crystal & space group & system & functional & remark & result & experiment \\
\hline
HfSSe & - & two-dimensional crystal, uniaxially strained by +3.2% along a shortest lattice vector, transverse dimensions unchanged & r²SCAN & - & hole eff. mass (directional harmonic avg.) 0.221 m_e & - \\
monoclinic In$_{3}$Ga$_{3}$S$_{2}$Se$_{4}$ & Cm & -2% uniaxial strain parallel to [100] & rev-vdW-DF2 & - & hole eff. mass (directional harmonic avg.) 0.147 m_e; elastic strain energy 1.068 meV per atom; σ$_{uniaxial}$ (tensile > 0) -0.585 GPa & - \\
MgGeO2 & P4mm & - & LAK & - & hole eff. mass (directional harmonic avg.) 1.264 m_e & - \\
monoclinic MgZn$_{6}$O$_{7}$ & C2/m & - & GGA-PBEsol & doubtful & hole eff. mass (directional harmonic avg.) 0.870 m_e & - \\
monoclinic KFeSe$_{2}$ & C2/c & biaxially strained by -0.75% in the (001) plane & LDA & - & hole eff. mass (directional harmonic avg.) 0.920 m_e; maximum site-projected spin moment 2.929 μ_B & unstrained KFeSe2 (C2/c): ordered moment 3 μB (powder, for Fe, neutron diffraction) \\
monoclinic Li$_{2}$TaNbO$_{6}$ & C2 & biaxially strained by +2% in the (100) plane & SCAN & doubtful & hole eff. mass (directional harmonic avg.) 1.538 m_e & - \\
orthorhombic AsTaO$_{4}$ & Cmmm & 4.5 GPa & GLLB-SC & - & hole eff. mass (directional harmonic avg.) 1.548 m_e & - \\
monoclinic ScCu$_{3}$In$_{2}$O$_{6}$ & C2/m & +1.6% (001) biaxial strain, out-of-plane dimension fixed & GGA-PBEsol & doubtful & hole eff. mass (directional harmonic avg.) 2.699 m_e; elastic strain energy 4.799 meV per atom & - \\
MgPb4Se3Te2 & Cm & +1.5% shear strain between [100] and [010] & LDA & - & hole eff. mass (directional harmonic avg.) 0.197 m_e & - \\
monoclinic Sn$_{2}$GeSiO$_{8}$ & C2 & - & GGA-PBE & doubtful & hole eff. mass (directional harmonic avg.) 3.944 m_e & - \\
rhombohedral Zr$_{3}$Si$_{3}$N$_{8}$ & R3 & - & LAK & - & hole eff. mass (directional harmonic avg.) 2.009 m_e & - \\
orthorhombic aluminum niobate & Pbcn & biaxially strained by -1.2% in the (001) plane & r²SCAN & doubtful & hole eff. mass (directional harmonic avg.) 1.491 m_e & - \\
orthorhombic SnSi$_{5}$Ge$_{6}$ & Pmm2 & - & GFN1-xTB (tight binding) & doubtful: the gap is so narrow that the bands may be inverted & hole eff. mass (directional harmonic avg.) 0.307 m_e & - \\
rhombohedral CdTi$_{2}$GeO$_{6}$ & R3 & - & GGA-PBE & - & hole eff. mass (directional harmonic avg.) 3.044 m_e & - \\
orthorhombic Al$_{4}$GeSiS$_{10}$ & Pmn2$_{1}$ & biaxially strained by +0.8% in the (001) plane & GGA-PBE & - & hole eff. mass (directional harmonic avg.) 1.984 m_e; elastic strain energy 0.680 meV per atom; average in-plane stress (tensile positive) 0.819 GPa & - \\
Mo4S5Se3 & P3m1 & - & optB88-vdW & doubtful: the gap is so narrow that the bands may be inverted & hole eff. mass (directional harmonic avg.) 0.940 m_e & - \\
K3Cd2Cl7 & I4/mmm & - & GGA-PBE & doubtful & hole eff. mass (directional harmonic avg.) 1.875 m_e & - \\
Ge3Si3N8 & P-6 & +1% uniaxial strain along [0001] & GGA-PBEsol & doubtful & hole eff. mass (directional harmonic avg.) 1.374 m_e & - \\
tetragonal Sr$_{2}$HfSnO$_{6}$ & P4/mmm & - & r²SCAN & - & hole eff. mass (directional harmonic avg.) 1.408 m_e & - \\
monoclinic CuTe$_{2}$I & P2$_{1}$/c & sheared by +4.5% between the [001] and [010] axes & r²SCAN+D3(BJ) & - & hole eff. mass (directional harmonic avg.) 0.658 m_e; elastic strain energy 2.692 meV per atom; τ 0.610 GPa & - \\
GaSBr & - & two-dimensional crystal, biaxial strain ε$_{∥}$ = -0.5% & GGA-PBEsol & - & hole eff. mass (directional harmonic avg.) 0.428 m_e; elastic strain energy 0.516 meV per atom; mean in-plane 2D stress (positive = tensile) -0.440 N/m & - \\
YGaO3 & P63/mmc & - & TPSS & - & hole eff. mass (directional harmonic avg.) 1.167 m_e & - \\
chalcopyrite NaPN2 & I-42d & -2.4% biaxial strain in the (001) plane, other dimensions held & GGA-PBE & doubtful & hole eff. mass (directional harmonic avg.) 1.808 m_e & - \\
hexagonal Zn$_{2}$Sn$_{3}$O$_{8}$ & P6$_{3}$mc & biaxially strained by -3% in the (0001) plane & GGA-PBEsol & doubtful & hole eff. mass (directional harmonic avg.) 3.324 m_e & - \\